SbBPAs (R3m, rhombohedral) by DFT-HSE06 (remark: doubtful: it includes the strain energy of another functional's geometry) -> formation energy 0.01 eV/atom
ordered ZnS0.125Se0.875 (P3m1, trigonal) by MS1 (remark: doubtful: it includes the strain energy of another functional's geometry) -> formation energy -0.68 eV/atom
Cr5Pb (Cmmm) by RPA@r2SCAN -> formation energy 0.41 eV/atom
VPt3 (P63/mmc, hexagonal) by DFT-HSE06 -> formation energy -0.58 eV/atom; vs experimental value: VPt3 (I4/mmm): formation enthalpy = -0.284 eV/atom (direct synthesis calorimetry at 1473 K)
Li3BiSe4 (I-42m, tetragonal) by DFT-r2SCAN -> formation energy -0.82 eV/atom
MnNi4Ge6 (I-42m) by DFT-HSE06 -> formation energy -0.16 eV/atom
PbS2 (Fm-3m, cubic) by TM -> formation energy 0.22 eV/atom
SnSeTe (P21/m, monoclinic) by optB88-vdW (remark: doubtful: it includes the strain energy of another functional's geometry) -> formation energy -0.23 eV/atom
Cu3Co4Ni5 (Pmm2, orthorhombic) by PET-OMat-S (machine-learned potential) -> formation energy 0.09 eV/atom
HfTaGe (I4/mmm, tetragonal) by MACE-MPA-0 (machine-learned potential) -> formation energy -0.55 eV/atom
Ca4Ir2RhPtN4 (Fmmm, orthorhombic) by DFT-PBEsol -> formation energy -0.72 eV/atom
ZnGaSnBi3 (Imm2, orthorhombic) by DFT-r2SCAN -> formation energy 0.05 eV/atom
C10H8BCl2N2 (P-1, triclinic) by DFT (LDA) -> formation energy -0.28 eV/atom
LuAgCuAl (F-43m, cubic) by DFT (LDA) -> formation energy -0.34 eV/atom
SrCu3Si4O12 (Im-3, cubic) by DFT-r2SCAN -> formation energy -2.21 eV/atom
KLaSn2O6 (P4/mmm, tetragonal) by SCAN -> formation energy -2.41 eV/atom
Pb3MgS4 (P4/mmm, tetragonal) by PET-MAD-S 1.6 (machine-learned potential) -> formation energy -0.88 eV/atom
Nb3Mo3PbGe (R3) by DFT-HSE06 -> formation energy -0.10 eV/atom
ordered Ti0.8Zr0.2Se2 (P-3m1, trigonal) by r2SCAN+D3(BJ) -> formation energy -1.34 eV/atom
La2Ni4Al3Si (P-4m2, tetragonal) by DFT-HSE06 (remark: doubtful: it includes the strain energy of another functional's geometry) -> formation energy -0.60 eV/atom
Zn8S3O2SeTe2 (Pmm2, orthorhombic) by DFT-PBEsol -> formation energy -0.70 eV/atom
Ir5GaAl4 (P4/mmm) by PET-OMat-S (machine-learned potential) -> formation energy -0.84 eV/atom
Zr2Ta2CN3 (Imm2, orthorhombic) by DFT-r2SCAN (remark: doubtful: it includes the strain energy of another functional's geometry) -> formation energy -1.05 eV/atom
MgBi2O6 (P42/mnm) by DFT-r2SCAN -> formation energy -1.42 eV/atom
ordered SnSe1.25S0.75 (Pm, monoclinic) by rev-vdW-DF2 (remark: doubtful: it includes the strain energy of another functional's geometry) -> formation energy -0.31 eV/atom
ordered As2Se0.5S0.5 (P-3m1, trigonal) by DFT (LDA) (remark: doubtful: it includes the strain energy of another functional's geometry) -> formation energy -0.07 eV/atom
ordered Ni2Ge0.5Si0.5 (P4/mmm, tetragonal) by DFT-PBEsol -> formation energy -0.31 eV/atom
ordered K0.25Na0.75I (Cmmm, orthorhombic) by r2SCAN-L -> formation energy -1.59 eV/atom
W3TiC2Ge2 (P3m1, trigonal) by rMS-RPBEl -> formation energy -0.14 eV/atom
Ta4VMn5 (P4/mmm, tetragonal) by r2SCAN+rVV10 -> formation energy -0.16 eV/atom
HfSnPt2S8 (P2/m, monoclinic) by rSCAN (remark: doubtful: it includes the strain energy of another functional's geometry) -> formation energy -0.77 eV/atom
TiAg8 (I4/mmm, tetragonal) by SevenNet-0 (machine-learned potential) -> formation energy 0.01 eV/atom